Simulation summary

HISS run on Zn3CdTeSe3 [Pm, #6] (remark: without LO-TO splitting) finished: highest optical phonon frequency at Γ = 219 1/cm
DFT-PBEsol run on Cd8PdNi3 [Pm-3m, #221], in the Ni3PdIn8 lattice (remark: doubtful) finished: mean density of states in a window of roughly ±0.4 eV centred on EF = 0.459 states/eV per atom
N12 run on MgSn2 [R32] finished: computed Eg = 0.00 eV
PBEsol+U+D3(BJ)-ATM run on zinc-blende ZnS [F-43m, #216], uniaxial [001] strain of +1% finished: cell volume per atom = 19.1 Å^3/atom; vs experiment: unstrained ZnS (F-43m): volume 19.09 Å³/atom (diffraction)
r2SCAN+SOC run on PbSi4C [Imm2] finished: cell volume per atom = 19.2 Å^3/atom
DFT-HSE06 run on AlAgO2 [Pna21, #33] finished: cell volume per atom = 12.8 Å^3/atom; vs experiment: volume 12.73 Å³/atom (diffraction)
B1WC run on MoSc2O6 [I-42m, #121] finished: computed Eg = 4.57 eV
PET-OMat-S (machine-learned potential) run on NiRhLu2 [P4/mmm, #123] (remark: without LO-TO splitting) finished: highest optical phonon frequency at Γ = 154 1/cm
DFT-HSE06 run on beta-TaNO [P21/c], -1% biaxial strain in the (001) plane finished: computed Eg = 3.03 eV; vs experiment: unstrained TaNO (P21/c): band gap 2.4 eV
DFT-PBEsol run on Cs5F4Cl [C2/m] finished: Debye temperature from elastic wave velocities = 150.2 K
DFT-PBEsol run on SnMn2CuO6 [R3, #146] finished: net magnetic moment μ = 0.70 Bohr magnetons per atom
PET-MAD-S 1.6+D3(BJ) (machine-learned potential) run on V2Mg2O7 [C2/m, #12] finished: cell volume per atom = 12.0 Å^3/atom; vs experiment: V2Mg2O7 (P-1): volume 12.13 Å³/atom (diffraction)